Computed values

When GaAl₃N₄ (P4̄3m) (at 16 GPa) is calculated with GW (G0W0 from PBE), the calculated band-gap energy is 4.89 eV. In experiments on Al0.75Ga0.25N (alloy, wurtzite, P63mc), the band gap is 5.25 eV (film, 300 K, deep-UV photoluminescence).
We ran DFT-HSE06 on cubic perovskite BaTiO₃ and found that its calculated band-gap energy is 3.13 eV. In experiments on it, the band gap is 3.41 eV (thermal gap from high-temperature equilibrium conductivity (above 600 C), conductivity minimum vs PO2).
We ran DFT-PBE on NbCrMo₄N₆ (P3m1) and found that its calculated band-gap energy is 0.00 eV.
We ran LDA (VWN) on ZrVC₂ (R3̄m) (-3.6% [112̄0] uniaxial strain) and found that its calculated band-gap energy is 0.00 eV.
We ran GW (G0W0 from PBE) on Ba₂TiSnO₆ (Pmm2) and found that its calculated band-gap energy is 3.16 eV.
We ran LAK on WMoN (I4₁md) (+2% [110] uniaxial strain) and found that its calculated band-gap energy is 0.00 eV.
When PbBr₂ (Cmce) ((001) plane strained biaxially by +1%) is calculated with GW (G0W0 from PBE), the calculated band-gap energy is 3.68 eV. When unstrained PbBr2 (Pnma) is measured, the band gap is 4.1 eV (8 K, two-photon excitation spectroscopy).
We ran DFT-r2SCAN on MgCd₂ZnO₄ (Pm) (sheared by +3.6% between the [100] and [010] axes) and found that its calculated band-gap energy is 0.94 eV.
When CaCoO₂ (P4/mmm) is calculated with r2SCAN+rVV10, the calculated band-gap energy is 0.00 eV.
We ran DFT-PBEsol on YRu3SnSi (P-6m2) and found that its calculated band-gap energy is 0.00 eV.
When bayerite (H₃AlO₃) ((100) plane strained biaxially by -1%) is calculated with PBE0@PBE, the calculated band-gap energy is 8.34 eV.
We ran HSE06@PBE on Li₄PCl (R3̄m) and found that its calculated band-gap energy is 1.48 eV.
We ran PBE0@PBE on a 2D form of Mo₂S₃Se and found that its calculated band-gap energy is 2.89 eV.
When SnSi₅C₆ (Cm) ((001) plane strained biaxially by +1.2%) is calculated with HSE06@PBE, the calculated band-gap energy is 1.91 eV.
When a sheet of GeSe (+2% biaxial strain in its plane) is calculated with DFT-PBE, the calculated band-gap energy is 1.27 eV.
When a 2D form of GaP is calculated with HSE03, the calculated band-gap energy is 1.98 eV.
We ran DFT-PBEsol on a sheet of ReMoS4 (+1.6% uniaxial strain in its plane, at right angles to a shortest lattice vector) and found that its calculated band-gap energy is 0.00 eV.
When SnPtS₄ (P3̄m1) (+2% biaxial (0001) strain at constant perpendicular cell length) is calculated with PBE+D3(BJ), the calculated band-gap energy is 0.51 eV.
When TlLaTa2O7 (P4/mmm) is calculated with DFT-PBE, the calculated band-gap energy is 2.13 eV.
We ran DFT-PBEsol on Li₂Zn₃Te₄ (P4̄3m) (+1.6% biaxial (111) strain at constant perpendicular cell length) and found that its calculated band-gap energy is 1.20 eV.
We ran DFT-PBEsol on HfTiMo₂ (P2/m) (at 4.5 GPa) and found that its calculated band-gap energy is 0.00 eV.
When MgZnO₂ (P4/mmm) is calculated with DFT-PBEsol, the calculated band-gap energy is 1.52 eV. In the lab, Mg0.5Zn0.5O (alloy) shows a band gap of 4.5 eV (film).
When Ga₃Al₃N₅As (Cm) ((010) plane strained biaxially by -1%) is calculated with DFT-PBE, the calculated band-gap energy is 0.00 eV.
When TaNbRu₂ (I4/mmm) (at 10 GPa) is calculated with PW91, the calculated band-gap energy is 0.00 eV.
When Mg2AuGe (F-43m) is calculated with PBE+D3, the calculated band-gap energy is 0.00 eV.
We ran r2SCAN+rVV10 on HfZrSn₂S₈ (C2/m) and found that its calculated band-gap energy is 0.68 eV.
When AgCd₂AlTe₄ (Amm2) is calculated with DFT-HSE06, the calculated band-gap energy is 1.05 eV.
When ZrMoN₂ (R3̄m) ((0001) plane strained biaxially by -1.5%) is calculated with WC, the calculated band-gap energy is 0.00 eV.
When NaYbSe₂ (R3̄m) is calculated with DFT-HSE06 (remark: 4f levels left out), the calculated band-gap energy is 2.83 eV. Experimentally, it has a band gap of 1.9 eV (optical absorption).
We ran PBE0@PBE on W₂S₃Se (P3̄m1) and found that its calculated band-gap energy is 1.77 eV.
We ran HSE06@PBE on MgZnSe2 (R3m) and found that its calculated band-gap energy is 2.65 eV.
When HfO₂ (P4₂/nmc) (+1.5% biaxial (001) strain at constant perpendicular cell length) is calculated with HSE06@PBE, the calculated band-gap energy is 6.33 eV. In experiments on unstrained HfO2 (phase not stated), the band gap is 5.68 eV (approximate value).